Simulation summary

[PBEsol] hexagonal Ba1 Ir6 Sc1 Si4 (No. 191), at p = 3 GPa: volumetric change = -1.425 %
[PBE] orthorhombic As1 Ga4 P3 (No. 38): calculated minimum direct energy gap = 1.096 eV
[rSCAN] Ge1 Sb2 Te4, 2D slab, in-plane strain: -2%, biaxial (remark: doubtful): electron affinity χ = 3.91 eV
[PBEsol] Na6CSe (P-6m2), on the lattice of Na6CTe: average nearest-neighbor distance ⟨dNN⟩ = 2.746 Å, ⟨d⟩ from the Se site to its 11 NNs = 3.295 Å
[PBEsol] CoCuSi2As2 (R3m): D_calc = 6.024 g cm⁻³, average nearest-neighbor distance ⟨dNN⟩ = 2.409 Å, unit-cell parameter a = 3.896 Å, length of lattice vector c = 20.67 Å, ⟨d⟩ from the Cu site to its 8 NNs = 2.515 Å
[SevenNet-0 (machine-learned potential)] monoclinic C7 Si5 (No. 8) (remark: without LO-TO splitting): top zone-centre optical mode = 1016 cm^-1
[r2SCAN] Sn2GeSi7 (Imm2) (remark: doubtful: the gap is so narrow that the bands may be crossed or inverted): calculated Eg = 0.08 eV
[LDA] full-Heusler MnNi₂Ge, at p = 5 GPa: calculated Eg = 0.00 eV
[PET-OMat-S (machine-learned potential)] hexagonal C2 Y1 (No. 191): average volume per atom = 10.1 Å^3/atom [experiment: C2 Y1 (I4/mmm): volume 13.95 Å³/atom (diffraction)]
[PBEsol] rhombohedral Cu3 Ni1 Pt1 (No. 160): density of electronic states g(E) within roughly 0.2 eV on either side of the Fermi level = 0.760 states/eV per atom, spin polarisation near the Fermi level = -43.31 %, highest spin magnetic moment among all atomic sites = 0.433 Bohr magnetons
[PBEsol] alpha-Sn (Fd-3m) (remark: doubtful): D_calc = 5.626 g cm⁻³ [experiment: density 5.85 g/cm³ (α (grey tin), 274 K)]
[revTPSS] tetragonal Hf1 O6 Pb2 Ti1 (No. 123) (remark: doubtful): electron effective mass m* = 0.71 m_e
[revPBE] orthorhombic Ge1 Ni1 Si1 Ti1 (No. 31): density of electronic states g(E) within roughly 0.2 eV on either side of the Fermi level = 0.354 states/eV per atom
[LDA (VWN)] rhombohedral Pb1 S1 Sn1 Te1 (No. 160) (remark: doubtful: the gap is so narrow that the bands may be crossed or inverted): calculated minimum direct energy gap = 0.111 eV
[rev-vdW-DF2] Sn3ZnO4 (C2/m): directional harmonic mean hole mass ⟨1/mh*⟩⁻¹ = 1.194 m_e
[rSCAN] orthorhombic F4 Fe1 Mg1 (No. 65), [001] axis strained uniaxially by -2.25%: calculated Eg = 0.00 eV
[PBEsol] MoReS2Te2 (P-6m2): density of electronic states g(E) within roughly 0.2 eV on either side of the Fermi level = 0.422 states/eV per atom
[PBEsol] monoclinic La1 Lu1 O6 Sc2 (No. 6): heat of formation = -3.50 eV atom⁻¹
[PBE] rhombohedral Au1 Cu1 O2 (No. 166): average volume per atom = 14.7 Å^3/atom
[PBE+D4] fcc Cs: density of electronic states g(E) within roughly 0.2 eV on either side of the Fermi level = 1.214 states/eV per atom, Fermi velocity averaged over the Fermi surface = 5.711 10⁵ m/s, structural energy difference ΔE relative to the bcc phase = -2.55 meV per atom
[r2SCAN+rVV10] ScGe2SbSe5 (P3m1): calculated minimum direct energy gap = 0.752 eV
[revPBE+D3(BJ)] trigonal Al1 Ga1 N2 (No. 156), P3m1 configuration, 17% heteroatomic pairs (remark: doubtful: it includes the strain energy of another functional's geometry): configurational energy relative to the ordered P3m1 structure containing 33% unlike pairs = -1.124 meV per atom
[SevenNet-l3i5 (machine-learned potential)] hexagonal Al1 Ga1 O6 Sc2 (No. 187), [11̄00] axis strained uniaxially by -2.25%: strain energy = 3.385 meV per atom, tension-positive uniaxial stress = -4.361 GPa
[PBEsol] trigonal Mo2 N3 W1 (No. 164): average volume per atom = 9.9 Å^3/atom
[PBEsol] CuPt-ordered In2PAs (R3m), +1% biaxial strain in the (0001) plane: unit-cell parameter a = 4.265 Å, length of lattice vector c = 20.57 Å, D_calc = 5.159 g cm⁻³, average nearest-neighbor distance ⟨dNN⟩ = 2.575 Å, min. In–1NN distance = 2.547 Å, longest In bond length in the first coordination shell = 2.630 Å
[PBE] monoclinic Al5 Mg1 (No. 10) (remark: doubtful: the k-mesh, or the interpolation on it, may be too coarse): density of electronic states g(E) within roughly 0.2 eV on either side of the Fermi level = 0.393 states/eV per atom
[r2SCAN] trigonal C1 Ta1 Zr1 (No. 156): heat of formation = -0.67 eV atom⁻¹
[RPBE] tetragonal C1 Ge2 Pb2 Sn1 (No. 119): calculated Eg = 0.00 eV
[revPBE] Hg4TeSeS2 (Cm): lowest q = 0 optical phonon frequency ν_opt (minus sign if imaginary) = 15.90 cm^-1
[PBE+D3(BJ)] hexagonal Ga1 In1 S1 Se1 (No. 187), -2% equibiaxial strain in (0001): lattice strain Δd/d0 of the (0001) planes = 1.258 %
[PBE] orthorhombic LaScO₃ (No. 62), -2.4% equibiaxial strain in (001): average volume per atom = 13.2 Å^3/atom [experiment: unstrained LaScO3 (Pnma): volume 13.31 Å³/atom (diffraction)]
[MACE-MPA-0 (machine-learned potential)] Al2TaNbO8 (P2): average volume per atom = 10.4 Å^3/atom